DFT results

According to SCAN, YAlN2 (space group P4/mmm) has a mean atomic volume of 12.1 Å^3/atom.
According to RPBE, CrWMoO9 (space group P2/m) has a calculated band-gap energy of 0.00 eV.
According to PBE+D3, SnGeO2S2 (space group Cmmm) (remark: doubtful: it includes the strain energy of another functional's geometry) has a ΔE_f of -0.72 eV per atom.
According to PET-OMat-S (machine-learned potential), Hf2W2N5 (space group C2/m) (remark: without LO-TO splitting) has a maximum zone-center phonon frequency (no LO-TO splitting) of 668 cm-1.
At the rSCAN level, fluorite-type magnesium difluoride (-1% uniaxial strain along [110]) shows a lowest Γ-point phonon frequency excluding acoustic modes (imaginary reported as negative) of 252.7 cm-1.
According to DFT-LDA, GaSc6InN8 (space group C2/m) has an orientationally averaged effective hole mass (harmonic average) of 0.330 m_e.
According to DFT (PBEsol), ordered Hf0.25Ti0.25Zr0.5O2 (space group P-42m) (-3% uniaxial strain along [001], other dimensions held) has an E(ε) − E(0) of 13.32 meV per atom and a tension-positive uniaxial stress of -13.83 GPa.
At the RPBE+D3 level, GaBNAs (space group P-6m2) shows an orientationally averaged effective hole mass (harmonic average) of 0.181 m_e.
At the PET-MAD-S 1.6 (machine-learned potential) level, ordered In0.5Al0.5Sb (space group R3m) shows a C44 of 19.76 GPa, a polycrystalline Poisson's ratio ν (Hill average) of 0.292, a theoretical Vickers hardness (H_v, empirical model) of 3.375 GPa, a longitudinal acoustic velocity (polycrystalline average) of 3.907 km/s, an aggregate shear-wave velocity V_S of 2.119 km/s and a θ_D^el of 221.4 K.
According to DFT (PBE), ordered Sc0.75Al0.25N (space group Pm) (-3% biaxial strain in the (010) plane) has a distance from Sc to its farthest first-shell neighbor of 2.210 Å and a strain along the (010) plane normal of 3.759 %.
According to DFT (PBEsol), ScGaO3 (space group P6_3cm) has a Voigt–Reuss–Hill shear modulus of 86.73 GPa, an isotropic Young's modulus in the Voigt–Reuss–Hill (VRH) scheme of 225.9 GPa, a C11 of 279.4 GPa, a C12 of 143.7 GPa, a C13 of 137.3 GPa and a C33 of 323.4 GPa.
At the r2SCAN meta-GGA level, ordered HgBr0.5I0.5 (space group I4mm) (+1% biaxial strain in the (110) plane) shows a mean atomic volume of 35.4 Å^3/atom.
According to B3LYP, Cu2InScO4 (space group P-3m1) has a calculated smallest valence-to-conduction band gap at the same k-point of 3.202 eV.
According to optB88-vdW, cubic Laves phase ZrZn2 (at 7.5 GPa) has a lowest Γ-point phonon frequency excluding acoustic modes (imaginary reported as negative) of 112.2 cm-1.
At the EAM (force field) level, FeNi2 (space group Fmmm) shows a mean atomic volume of 10.5 Å^3/atom.
According to DFT (PBE), HfSi5N8 (space group I-4) has a mean atomic volume of 10.7 Å^3/atom.
According to DFT (PBE), CuPt-ordered GaP0.5As0.5 (space group R3m) (-1.5% uniaxial strain along [0001]) has a lowest Γ-point phonon frequency excluding acoustic modes (imaginary reported as negative) of 67.37 cm-1.
According to r2SCAN meta-GGA, rutile (titanium(IV) oxide) has a density ρ of 4.230 g/cm3, a mean nearest-neighbour distance of 1.952 Å, a length of lattice vector a of 4.602 Å, a cell parameter along the c axis of 2.961 Å and a minimum nearest-neighbour distance for Ti of 1.952 Å. Measurements on it find a density of 4.25 g/cm³ (rutile, from X-ray cell) and a = 4.59, c = 2.96 Å (powder, X-ray diffraction).
At the DFT (PBE) level, rhenium ditelluride (space group P-3m1) shows a total magnetic moment per atom of 0.35 μB per atom.
According to DFT (PBEsol), a sheet of Hf3SnSe2S6 (+0.75% biaxial strain in its plane) has a mean nearest-neighbour distance of 2.570 Å, a thickness between the outermost atoms of 3.261 Å, a shortest Hf nearest-neighbour distance of 2.538 Å and a distance from Hf to its farthest first-shell neighbor of 2.680 Å.
At the DFT (PBE) level, pyrochlore Lu2Ti2O7 (space group Fd-3m) (-1% biaxial strain in the (001) plane) shows a mean atomic volume of 11.5 Å^3/atom.
According to DFT (PBEsol), In2GaAs3 (space group I-4m2) has a density ρ of 5.507 g/cm3, a mean nearest-neighbour distance of 2.555 Å, a length of lattice vector a of 4.204 Å, a cell parameter along the c axis of 17.88 Å and an average of the 4 shortest interatomic distances from the As site of 2.578 Å.
At the DFT (PBE) level, Ba2SrTi3O9 (space group Pmm2) shows a mean atomic volume of 13.1 Å^3/atom.
At the DFT (PBEsol) level, EuPdCdCu (space group F-43m) shows a calculated band-gap energy of 0.00 eV.
At the GFN1-xTB (tight binding) level, zinc-blende Si0.5Ge0.5 (space group F-43m) shows a calculated smallest valence-to-conduction band gap at the same k-point of 1.858 eV.
At the PBE+U level, Eu2In2O5 (space group Pbam) shows a total magnetic moment per atom of 1.54 μB per atom.
According to DFT (PBE), double hexagonal close-packed elemental iron (remark: doubtful) has a density of states N(E) averaged over approximately E_F ± 0.2 eV of 1.603 states/eV per atom and an average electron speed at the Fermi level of 2.877 10⁵ m/s.
At the DFT (PBE) level, KNaSn7 (space group P3m1) shows a ΔE_f of -0.11 eV per atom.
According to PET-MAD-S 1.6 (machine-learned potential), BaPt5 (space group P6/mmm) (+1% biaxial strain in the (11-20) plane, other dimensions held) has an E(ε) − E(0) of 4.517 meV per atom and an avg. in-plane stress (+ = tension) of 3.678 GPa.
At the r2SCAN meta-GGA level, ordered In0.5Ga0.5P (space group P3m1) (P3m1 order with 12% unlike pairs) (remark: doubtful: it includes the strain energy of another functional's geometry) shows a ΔE_f of -0.39 eV per atom.
At the DFT (PBE) level, GeHf2N4 (space group Pm) shows a calculated smallest valence-to-conduction band gap at the same k-point of 1.507 eV.
According to HSE06@PBE, lanthanum yttriate (space group P-3m1) (+1% biaxial strain in the (10-10) plane, other dimensions held) has a calculated smallest valence-to-conduction band gap at the same k-point of 5.754 eV.